{"compound": "cubic AlBiO₃", "method": "LAK", "volume [Å³/atom]": 10.8}
{"compound": "GaS", "space_group": "R-3m", "method": "PBE+D3(BJ)", "volume [Å³/atom]": 21.5, "experimental value": "GaS (P63/mmc): volume 21.57 Å³/atom (diffraction)"}
{"compound": "MgZnSe2", "space_group": "R3m", "method": "PBEsol", "electron effective mass [m_e]": 0.13}
{"compound": "Al₂NP", "space_group": "R3m, rhombohedral", "system": "(0001) plane strained biaxially by +1.5%", "method": "PBE", "computed E_g [eV]": 0.00}
{"compound": "cubic perovskite TiBaO₃", "method": "r2SCAN", "remark": "doubtful", "hole conductivity effective mass (directional harmonic mean) [m_e]": 1.146}
{"compound": "ordered Ta₀.₅Nb₀.₅Sb", "space_group": "Imm2, orthorhombic", "method": "MACE-MPA-0+D3(BJ) (machine-learned potential)", "formation energy from the elements [eV per atom]": -0.06}
{"compound": "ordered PbS₀.₅Se₀.₅", "system": "two-dimensional crystal, uniaxial strain ε_yy = -2%, y in-plane and ⊥ shortest lattice vector", "method": "PBEsol", "remark": "doubtful", "EA [eV]": 3.18}
{"compound": "ZrPbO₃", "space_group": "I4/m, tetragonal", "method": "PBE", "hole conductivity effective mass (directional harmonic mean) [m_e]": 1.146}
{"compound": "AlB7P8", "space_group": "Pmm2", "system": "at 2 GPa", "method": "r2SCAN+D3(BJ)", "longest B–neighbour distance in the first coordination sphere [angstrom]": 1.910, "volume change [%]": -6.497}
{"compound": "CoFe₃", "space_group": "Cmmm, orthorhombic", "system": "uniaxial [010] strain of +1.5%", "method": "PBE", "net spin moment [μB/atom]": 2.32, "experimental value": "unstrained Fe0.75Co0.25 (alloy, Im-3m): saturation moment per atom 2.45 μB (magnetization)"}
{"compound": "ordered Sn₀.₅Si₀.₅O₂", "space_group": "P6₃, hexagonal", "method": "MACE-MPA-0 (machine-learned potential)", "min. optical phonon freq. at Γ (imag. as negative) [cm⁻¹]": -66.07}
{"compound": "YLuV2O8", "space_group": "I-4m2", "system": "+1% biaxial strain in the (001) plane", "method": "PBE", "lattice strain perpendicular to the (001) planes [%]": -0.548}
{"compound": "half-Heusler NiHfSi", "method": "PBE", "Poisson's ratio (Hill)": 0.262, "polycrystalline P-wave velocity [km/s]": 5.457, "polycrystalline transverse sound velocity [km/s]": 3.100, "Debye temperature (elastic) [K]": 406.2}
{"compound": "zinc-blende InSb", "space_group": "F4̄3m, cubic", "method": "PBE", "empirically predicted hardness H_V [GPa]": 3.054, "polycrystalline P-wave velocity [km/s]": 3.493, "polycrystalline transverse sound velocity [km/s]": 1.951, "Debye temperature (elastic) [K]": 194.1, "experimental value": "Knoop hardness 223 kgf/mm² (zincblende, 300 K), longitudinal speed of sound 3.59 km/s (293 K), transverse speed of sound 1.91 km/s (293 K), Debye temperature 203 K"}
{"compound": "AlGa₃N₃Sb", "space_group": "Pmm2, orthorhombic", "method": "WC", "mean density of states in a window of roughly ±0.2 eV centred on E_F [states/eV per atom]": 0.167}
{"compound": "V₈CO", "space_group": "P4/mmm, tetragonal", "system": "P = 6 GPa", "method": "LDA", "mean density of states in a window of roughly ±0.2 eV centred on E_F [states/eV per atom]": 1.199}
{"compound": "NbMoN", "space_group": "P3m1, trigonal", "system": "lattice fixed to that of TaNbN", "method": "PBEsol", "average nearest-neighbor distance ⟨d_NN⟩ [angstrom]": 2.133, "average distance from the Mo site to its 3 nearest neighbors [angstrom]": 2.119}
{"compound": "SnGeSiN₄", "space_group": "Pm, monoclinic", "method": "PET-OMAD-S+D3(BJ) (machine-learned potential)", "formation energy from the elements [eV per atom]": -0.36}
{"compound": "zinc-blende AlP", "space_group": "F-43m", "method": "PBE+D3(BJ)", "volume [Å³/atom]": 20.3}
{"compound": "YGaO3", "space_group": "P3m1", "method": "PBE", "elastic modulus C13 [GPa]": 42.86, "elastic modulus C33 [GPa]": 44.10, "elastic modulus C44 [GPa]": 41.65, "Poisson's ratio (Hill)": 0.249, "polycrystalline P-wave velocity [km/s]": 4.940, "polycrystalline transverse sound velocity [km/s]": 2.857}
{"compound": "In2Ga2NAs3", "space_group": "Pm", "system": "-0.5% biaxial strain in the (100) plane", "method": "PBE", "computed E_g [eV]": 0.00}
{"compound": "Al₃As₂Sb", "space_group": "I4̄m2, tetragonal", "system": "lattice fixed to that of Ga₃As₂Sb", "method": "PBE+D3(BJ)", "computed E_g [eV]": 1.20}
{"compound": "Mg4Al6O12S", "space_group": "I-43m", "method": "PBE", "volume [Å³/atom]": 13.9}
{"compound": "PtGd₂BaO₅", "space_group": "P4/mbm, tetragonal", "method": "PBE+U", "lattice parameter along the a axis [angstrom]": 6.683, "cell length c [angstrom]": 5.956, "experimental value": "a = 6.633, c = 5.89 Å (diffraction)"}